Calculated properties

| Crystal | Symmetry | System | Theory | Remark | Result | observed |
|---|---|---|---|---|---|---|
| C2 Si1 Sn1 | No. 186 | uniaxially strained by -1% along [0001] | DFT (PBE) | - | energy difference ΔE with respect to the unstrained lattice 1.615 meV per atom; stress along the uniaxial loading direction (positive for tension) -3.877 GPa | - |
| Cd1 S2 Zn1 | No. 6 | - | Stillinger-Weber (force field) | - | volume 22 Å3/atom | - |
| 2H-GaSb | - | uniaxially strained by -1% along [0001] | MACE-MPA-0+D3(BJ) (machine-learned potential) | - | lowest ω_opt(Γ) (< 0 if imaginary) 44.55 cm-1 | - |
| Ni3Ag3Sn2 | Pm | - | WC | - | heat of formation 0.0 eV atom⁻¹ | - |
| Ga1 Mn1 Pt2 | No. 225 | using the Co2MnGa cell parameters | DFT (PBEsol) | - | density of states within about 0.2 eV of the Fermi energy 0.649 states/eV per atom; average vF 4.180 10⁵ m/s; degree of spin polarisation around EF -39.71 %; single-crystal elastic constant C11 418.5 GPa; single-crystal elastic constant C12 694.2 GPa; single-crystal elastic constant C44 238.5 GPa | - |
| Ge3 N8 Si3 | No. 146 | - | DFT-LDA | - | single-crystal elastic constant C33 492.4 GPa; single-crystal elastic constant C44 115.0 GPa; Poisson's ratio from the Hill-averaged bulk and shear moduli 0.264; empirical-model Hv 19.95 GPa; speed of sound (longitudinal, polycrystalline) 9.213 km s⁻¹; transverse acoustic velocity vT in polycrystalline form 5.220 km s⁻¹ | - |
| In1 N3 Sc2 | No. 139 | uniaxially strained by -1.5% along [001] | GW (G0W0 from PBE) | - | theoretical band gap 1.5 eV | - |
| Bi4 Br1 O4 Sb1 | No. 12 | - | MACE-MPA-0 (machine-learned potential) | - | lowest ω_opt(Γ) (< 0 if imaginary) 30.97 cm-1 | - |
| Bi2 Sr1 | No. 63 | - | r2SCAN meta-GGA | doubtful | density of states within about 0.2 eV of the Fermi energy 0.359 states/eV per atom | - |
| H6 Mg1 Tl2 Zn1 | No. 225 | under biaxial strain of +1.6% in the (110) plane | DFT-LDA | doubtful | orientationally averaged effective hole mass (harmonic average) 0.671 m_0 | - |
| Ruddlesden-Popper Ba2RuO4 | - | +2% axial strain along [100] at fixed cross-section | DFT (PBEsol) | - | average nearest-neighbor distance 2.206 Å; shortest Ba–neighbor distance in the first coordination shell 2.689 Å; longest Ba–neighbour distance in the first coordination sphere 2.818 Å | - |
| Fe2 Mn1 Ni5 Pd4 | No. 25 | +2.4% equibiaxial strain in (100), other strain components zero | DFT (PBEsol) | - | average nearest-neighbor distance 2.553 Å; shortest Mn–neighbor distance in the first coordination shell 2.627 Å; longest Mn–neighbour distance in the first coordination sphere 2.831 Å | - |
| cubic SrTiO3 | - | - | GW (G0W0 from PBE) | - | theoretical band gap 3.4 eV | band gap 3.2 eV (298 K) |
| Au | No. 225 | - | DFT (PBEsol) | - | density of states within about 0.2 eV of the Fermi energy 0.283 states/eV per atom; average vF 13.39 10⁵ m/s; Tm 1078 K | melting point 1336 K (99.9% Au) |
| Hf1 N5 Nb2 Ta2 | No. 107 | under biaxial strain of -1.6% in the (001) plane | MACE-MPA-0 (machine-learned potential) | - | energy difference ΔE with respect to the unstrained lattice 11.34 meV per atom; average in-plane stress (tensile positive) -10.62 GPa | - |
| rocksalt MgS | No. 225 | - | PBE0 | - | theoretical direct gap Eg,dir 5.632 eV | - |
| Co1 Fe3 Ni1 Pd1 | No. 99 | - | MACE-MPA-0 (machine-learned potential) | without LO-TO splitting | highest optical phonon frequency at Γ 217 cm-1 | - |
| WMoS4 | P-3m1 | - | DFT-LDA | - | theoretical direct gap Eg,dir 1.495 eV | WMoS4 (alloy, P63/mmc): smallest direct gap 1.85 eV (photoluminescence) |
| Cl6 Cs2 In1 Li1 | No. 123 | under biaxial strain of -0.8% in the (001) plane | HSE06@PBE | - | theoretical direct gap Eg,dir 2.526 eV | - |
| Sb2 Se2 Te1 | - | isolated sheet, -1.5% in-plane biaxial strain | SevenNet-0 (machine-learned potential) | - | energy difference ΔE with respect to the unstrained lattice 2.346 meV per atom; average in-plane stress (tensile positive) -0.834 N/m | - |
| Ag4 In4 S1 Se7 | No. 160 | using the Ag4Bi4Se7S cell parameters | DFT (PBEsol) | - | average nearest-neighbor distance 2.808 Å; average distance from the In site to its 6 nearest neighbors 2.858 Å | - |
| B1 GeC | - | under biaxial strain of -3% in the (001) plane | DFT (PBEsol) | - | volume 10 Å3/atom | - |
| Mg1 O3 Si1 | No. 12 | under biaxial strain of +3% in the (100) plane | r2SCAN meta-GGA | - | theoretical band gap 5.1 eV | unstrained Mg1 O3 Si1 (enstatite, Pbca): band gap 8.8 eV (300 K, normal-incidence specular reflectance) |
| Cd3 Se1 Te3 Zn1 | No. 160 | - | Stillinger-Weber (force field) | - | G_VRH 22.14 GPa; polycrystalline Young's modulus (Hill) 57.56 GPa; single-crystal elastic constant C11 82.41 GPa; single-crystal elastic constant C12 34.04 GPa; single-crystal elastic constant C13 29.86 GPa; single-crystal elastic constant C33 79.61 GPa | - |